Calculated properties

formula & space group & case & theory & remark & result & observed \\
\hline
ScFeO$_{3}$ & R$\bar{3}$ & - & WC & - & maximum site-projected spin moment 3.862 μ_B & ScFeO3 (R3c): ordered moment = 3.71 μB (for Fe, roughly, at 5 K) \\
KZnMnF6 & Imma & - & PBE+U & - & maximum site-projected spin moment 3.820 μ_B & - \\
Ca$_{3}$NiTa$_{2}$O$_{9}$ & P$\bar{3}$m1 & - & PBE+U & - & maximum site-projected spin moment 1.790 μ_B & - \\
NiCu & Pmmn & - & DFT-LDA & - & maximum site-projected spin moment 0.166 μ_B & - \\
KVF$_{6}$ & P4$_{2}$/mcm & - & PBE+U & - & maximum site-projected spin moment 0.000 μ_B & - \\
Li2VAlO4 & P2/m & - & DFT (PBE) & - & maximum site-projected spin moment 1.794 μ_B & - \\
CdMnSe$_{2}$ & Pm & +3% (100) biaxial strain & PBE0 & - & maximum site-projected spin moment 4.499 μ_B & - \\
Ba3GdInS6 & R-3c & - & PBE+U & - & maximum site-projected spin moment 6.870 μ_B & - \\
Ca4Ga2Mn2O11 & P4/mmm & - & HSEsol & not the ground state & maximum site-projected spin moment 2.484 μ_B & - \\
ScFeTa$_{2}$O$_{8}$ & Imm2 & - & DFT (PBE) & - & maximum site-projected spin moment 4.012 μ_B & - \\
NiSnNb$_{2}$O$_{8}$ & C2/m & -0.5% (001) biaxial strain & DFT (PBE) & - & maximum site-projected spin moment 1.576 μ_B; E(ε) − E(0) 0.494 meV per atom; average of the two in-plane principal stresses (tension taken as positive) -0.869 GPa & - \\
KCrAs$_{2}$O$_{7}$ & C2 & -4.5% (001) biaxial strain & revTPSS & doubtful: the cells may differ in a second way, such as a distortion that only some of them made, so their differences needn't come from the stated change & maximum site-projected spin moment 2.732 μ_B & - \\
Cs$_{3}$Fe$_{2}$F$_{7}$ & I4/mmm & - & r2SCAN meta-GGA & - & maximum site-projected spin moment 3.680 μ_B & - \\
MnSb2F12 & - & sheet, +0.75% uniaxial strain in its plane, at right angles to a shortest lattice vector & HSE03 & - & maximum site-projected spin moment 4.289 μ_B & - \\
Nd$_{2}$CuO$_{4}$ & Fmmm & - & r2SCAN meta-GGA & doubtful: the result may have an error that comes from the set-up or the analysis & maximum site-projected spin moment 2.870 μ_B & Nd2CuO4 (I4/mmm): ordered moment = 1.3 μB (for Nd, roughly, at 0.4 K, by neutron scattering, on a single crystal) \\
V$_{2}$Co$_{2}$O$_{3}$F$_{9}$ & C2 & - & PBE+U & - & maximum site-projected spin moment 3.070 μ_B & - \\
CrVO$_{4}$ & Imma & - & DFT (PBE) & - & maximum site-projected spin moment 2.325 μ_B; structural energy difference relative to the Cmmm form 3.07 meV per atom & CrVO4 (Cmcm): ordered moment = 2.1 μB (for Cr, 4.2 K) \\
WVS2Te2 & P3m1 & +4.5% biaxial strain in the (0001) plane & HSE03 & - & maximum site-projected spin moment 1.337 μ_B & - \\
CrTaO4 & Cmmm & -1% biaxial strain in the (001) plane & DFT (PBE) & - & maximum site-projected spin moment 2.781 μ_B; E(ε) − E(0) 2.907 meV per atom; average of the two in-plane principal stresses (tension taken as positive) -3.922 GPa & - \\
Y$_{3}$Mn$_{4}$Ga$_{4}$ & Immm & - & DFT (PBE) & - & maximum site-projected spin moment 3.130 μ_B & - \\
Mn$_{3}$Sb$_{4}$O$_{6}$F$_{6}$ & I$\bar{4}$3m & - & r2SCAN meta-GGA & - & maximum site-projected spin moment 4.590 μ_B & - \\
Mg$_{2}$Cr$_{2}$Zr$_{2}$O$_{9}$ & P$\bar{3}$c1 & - & PBE+U & - & maximum site-projected spin moment 2.920 μ_B & - \\
CuAlCr$_{4}$S$_{8}$ & F$\bar{4}$3m & P = 8 GPa & SCAN & - & maximum site-projected spin moment 2.903 μ_B & CuAlCr4S8 (F-43m) at ambient pressure: ordered moment = 2.2 μB (for Cr, 2 K, powder neutron diffraction) \\
CdCrV$_{3}$O$_{10}$ & C2/m & - & r2SCAN meta-GGA & - & maximum site-projected spin moment 2.750 μ_B & - \\
ScBi$_{2}$FeO$_{6}$ & R3 & +2.4% (0001) biaxial strain, out-of-plane dimension fixed & DFT (PBEsol) & - & maximum site-projected spin moment 3.939 μ_B; E(ε) − E(0) 13.79 meV per atom; average of the two in-plane principal stresses (tension taken as positive) 7.031 GPa & - \\
CoSi$_{2}$ & P6/mmm & - & DFT (PBE) & doubtful & maximum site-projected spin moment 0.078 μ_B & - \\
Ba$_{4}$V$_{6}$MoO$_{16}$ & Fmm2 & - & PBE+U & - & maximum site-projected spin moment 1.830 μ_B & - \\
MgEu$_{2}$Ru$_{2}$ & P4/mbm & - & PBE+U & - & maximum site-projected spin moment 6.740 μ_B & - \\
LiMn2PbF9 & C2/c & - & PBE+U & - & maximum site-projected spin moment 3.870 μ_B & - \\
Mn$_{3}$Co$_{9}$Si & P6$_{3}$/mmc & - & DFT (PBE) & - & maximum site-projected spin moment 2.060 μ_B & - \\
Ca2CrNbO6 & P21/m & - & PBE+U & - & maximum site-projected spin moment 2.880 μ_B & - \\
Bi$_{2}$FeAlO$_{6}$ & R3 & +1.6% (11$\bar{2}$0) biaxial strain & revTPSS & - & maximum site-projected spin moment 3.986 μ_B & - \\